In experiments on BaCO3 (Pnma), the highest zone-centre phonon is 1520 cm⁻¹ (unpolarised Raman). With DFT-HSE06, we obtain for post-aragonite BaCO3 (remark: without LO-TO splitting) a highest optical phonon frequency at Γ of 1495 1/cm. With r²SCANh, we obtain for Ta2O5 (C2, monoclinic) (remark: without LO-TO splitting) a highest optical phonon frequency at Γ of 792 1/cm. Calculations on ScAl2N3 (Cmc21) with DFT-r2SCAN (remark: without LO-TO splitting) yield a highest optical phonon frequency at Γ of 736 1/cm. Calculations on CaTa2O6 (P-31m) with DFT-r2SCAN (remark: without LO-TO splitting) yield a highest optical phonon frequency at Γ of 760 1/cm. Calculations on NbTi3Fe3KO12 (R3, rhombohedral) with r²SCAN+U (remark: without LO-TO splitting) yield a highest optical phonon frequency at Γ of 787 1/cm. With r²SCANh, we obtain for TaBO4 (I41/amd, tetragonal) (remark: without LO-TO splitting) a highest optical phonon frequency at Γ of 1018 1/cm. Calculations on TiMn2O6 (Pnnm, orthorhombic) with r²SCAN+U (remark: without LO-TO splitting) yield a highest optical phonon frequency at Γ of 805 1/cm. Calculations on PHF4 (P21/c, monoclinic) with r²SCAN+rVV10 (remark: without LO-TO splitting) yield a highest optical phonon frequency at Γ of 2632 1/cm. Calculations on CaScB3O7 (P21) with DFT-r2SCAN (remark: without LO-TO splitting) yield a highest optical phonon frequency at Γ of 1164 1/cm. Calculations on Cr2P2O7 (C2/c, monoclinic) with PBEsol+U (remark: without LO-TO splitting) yield a highest optical phonon frequency at Γ of 1194 1/cm. Calculations on TaMg2N3 (Cmc21, orthorhombic) with DFT-r2SCAN (remark: without LO-TO splitting) yield a highest optical phonon frequency at Γ of 860 1/cm. With r²SCANh, we obtain for Sn2Cd2GeTe3SeS (P3m1, trigonal) (remark: without LO-TO splitting) a highest optical phonon frequency at Γ of 252 1/cm.